Simulation summary

According to PBE0, MgLaAuP2 in P3m1 has a computed band gap of 1.5 eV.

According to HSE06, Lu4Te5S in #6 has a computed band gap of 1.5 eV.

At the HSE06 level, MgYAuGa in F-43m (+2% uniaxial strain along [110]) shows a computed band gap of 0.0 eV.

According to r2SCAN+SOC, MoP2 in #12 has a computed band gap of 0.0 eV. In experiments on MoP2 (orthorhombic Cmc21), the band gap is 0 eV (metallic, no gap).

According to GW (G₀W₀@r2SCAN), SrCaAl2Si2O8F2 in C2 (-0.75% biaxial strain in the (010) plane) has a computed band gap of 8.3 eV.

According to HSE06+D3, C2N2 in #61 (under 4 GPa pressure) has a computed band gap of 5.4 eV.

According to HSE06, CdHg4SeTe4 in #160 ((11-20) in-plane biaxial strain of +1.5%) has a computed band gap of 0.0 eV.

At the HSE06 level, Sr2NiCuAs2 in #187 shows a computed band gap of 0.0 eV.

According to PBEsol, In2AlGaSe4 in #1 has a computed band gap of 0.3 eV.

At the PBEsol+DMFT level, TiSi2C3 in #156 (at the lattice parameters of TaSi2C3) shows a computed band gap of 1.1 eV.

According to PBE0-1/3, KCu3O2 in #164 has a computed band gap of 4.1 eV.

According to HSEsol, Al3P2Sb in #119 (under biaxial strain of +2% in the (001) plane, other dimensions fixed) has a computed band gap of 1.7 eV.